{"compound": "Al2AsSb", "space_group": "R3m, No. 160", "system": "-1.5% biaxial strain in the (0001) plane", "method": "DFT-LDA", "mean in-plane stress, positive in tension [GPa]": -2.122}
{"compound": "SrPbZr2O6", "space_group": "Pmm2", "system": "-2.4% uniaxial strain along [010]", "method": "GGA-PBE", "lattice constant a [Å]": 4.164, "lattice constant b [Å]": 8.148, "lattice constant c [Å]": 4.344, "density [g/cm³]": 6.459, "mean distance to the nearest neighbour [Å]": 2.147, "shortest distance from Pb to its first shell of neighbours [Å]": 2.515}
{"compound": "fluorite-type BaCl2", "system": "+1% uniaxial strain along [001]", "experiment": "unstrained BaCl2 (Fm-3m): volume = 32.95 Å³/atom (diffraction)", "method": "MACE-MPA-0 (machine-learned potential)", "volume [Å³/atom]": 34.3}
{"compound": "LiNiZn2", "space_group": "Fm-3m", "method": "GGA-PBEsol", "computed band gap [eV]": 0.00}
{"compound": "NbPO5", "space_group": "C2/c, No. 15", "method": "r2SCAN meta-GGA", "electron effective mass [m_e]": 0.90}
{"compound": "SnGe2Si7", "space_group": "R3m, No. 160", "method": "GFN1-xTB (tight binding)", "elastic constant C44 [GPa]": 30.28}
{"compound": "MgCdB2C2", "space_group": "Pmm2, No. 25", "method": "revTPSS", "density of states within about 0.2 eV of the Fermi level [states/eV per atom]": 0.170}
{"compound": "LiLaTi2O6", "space_group": "I-42m, No. 121", "system": "at 4.5 GPa", "method": "PET-OMat-S (machine-learned potential)", "volume [Å³/atom]": 11.2}
{"compound": "Cu2HgGeS4", "space_group": "I-42m, No. 121", "system": "on the lattice of Cu2FeGeS4", "experiment": "unstrained Cu2HgGeS4 (high-temperature orthorhombic, Pmn21): band gap = 1.6 eV", "method": "GGA-PBE", "computed band gap [eV]": 0.48}
{"compound": "sudburyite (PdSb)", "space_group": "P63/mmc", "system": "+3% biaxial strain in the (10-10) plane", "experiment": "unstrained PdSb (NiAs type, P63/mmc): a = 4.07, c = 5.58 Å; unstrained PdSb (sudburyite, P63/mmc): density = 9.41 g/cm³ (calculated from X-ray cell)", "method": "GGA-PBE", "lattice constant c [Å]": 5.862, "density [g/cm³]": 8.794, "mean distance to the nearest neighbour [Å]": 2.780, "shortest distance from Sb to its first shell of neighbours [Å]": 2.780, "longest distance from Sb to its first shell of neighbours [Å]": 2.805, "strain normal to the (10-10) plane [%]": -3.706}
{"compound": "diamond (C)", "experiment": "volume = 5.67 Å³/atom (303 K, diffraction)", "method": "LAK", "volume [Å³/atom]": 5.7}
{"compound": "SnZrO3", "space_group": "Pm-3m, No. 221", "method": "GGA-PBEsol", "computed smallest direct gap [eV]": 1.675}
{"compound": "Pt4GeSi3", "space_group": "Cmc21, No. 36", "method": "GGA-PBE", "formation energy [eV/atom]": -0.59}
{"compound": "In2AlP2As", "space_group": "P3m1, No. 156", "system": "on the lattice of Ga2AlP2As", "method": "WC", "electron effective mass [m_e]": 0.34}
{"compound": "HfTi3N4", "space_group": "Cmmm, No. 65", "system": "+2% biaxial strain in the (001) plane, other dimensions held", "method": "AM05", "density of states within about 0.2 eV of the Fermi level [states/eV per atom]": 0.448}
{"compound": "Bi3Sb2Te5", "space_group": "R-3m, No. 166", "method": "PET-OMat-S (machine-learned potential)", "volume [Å³/atom]": 32.0}